First-principles data

Formula	Symmetry	System	Theory	Remark	Result	experiment
LaCoSb2	P4/nmm	-	r²SCAN	-	lattice constant a 4.426 Å; lattice parameter c 10.09 Å; mass per unit volume 7.415 g cm⁻³; mean nearest-neighbour (NN) spacing 2.874 Å	-
YLu2F3Br6	C2/m, monoclinic	-0.5% uniaxial strain along [001]	PET-OMAD-S+D3(BJ) (machine-learned potential)	-	average volume per atom 26.0 Å³ per atom	-
Tl2SrSnTe4	I-42m	-	r²SCAN	-	average volume per atom 35.5 Å³ per atom	-
Ti2MoC2	Cm, monoclinic	-	TPSS	-	calculated bandgap 0.00 eV	-
MgTaPt2	Pmm2, orthorhombic	-	DFT-LDA	doubtful: it includes the strain energy of another functional's geometry	formation energy per atom -0.69 eV/atom	-
BaS2 (barium disulfide)	Immm, orthorhombic	-	MACE-MPA-0 (machine-learned potential)	-	average volume per atom 31.9 Å³ per atom	BaS2 (C2/c): volume 29.04 Å³/atom (diffraction)
Mg3ZnO4	Pmm2, orthorhombic	-	rSCAN	-	calculated bandgap 2.45 eV	-
HgTlInSnI4	Cm, monoclinic	-	BLYP	doubtful: it relaxed to a cell whose proportions differ from the given one's by over 8%	average volume per atom 51.2 Å³ per atom	-
Mg3Sc4Cu	P4/mmm, tetragonal	-	GGA-PBEsol	-	DOS within ~0.2 eV of EF 1.102 states/eV per atom	-
Ti6HfAl	P-6m2, hexagonal	-	optB88-vdW	-	DOS within ~0.2 eV of EF 0.925 states/eV per atom	-
SrAg2GaSn	I4mm, tetragonal	-	AM05	-	formation energy per atom -0.35 eV/atom	-
Ti2N2O	C2/m, monoclinic	-	SevenNet-l3i5 (machine-learned potential)	without LO-TO splitting	top zone-centre optical mode 665 1/cm	-
Cu2Hg2Ga2TeS5	P1, triclinic	-	GGA-PBEsol	-	G_VRH 25.37 GPa; aggregate Young's modulus Y (VRH) 67.81 GPa; Poisson's ratio from the Hill-averaged bulk and shear moduli 0.336; longitudinal sound velocity vl (polycrystalline) 4.115 km/s; transverse sound velocity vt of the polycrystalline aggregate 2.043 km/s; θD from elastic constants 244.5 K	-
SrCd2PbTeSe3	Pm, monoclinic	-	r²SCAN	-	formation energy per atom -1.02 eV/atom	-
Pt5SnSb	P4/mmm	-	HSE	-	calculated bandgap 0.00 eV	-
W8NbMo	P-1	-	vdW-DF2	-	DOS within ~0.4 eV of EF 0.506 states/eV per atom	-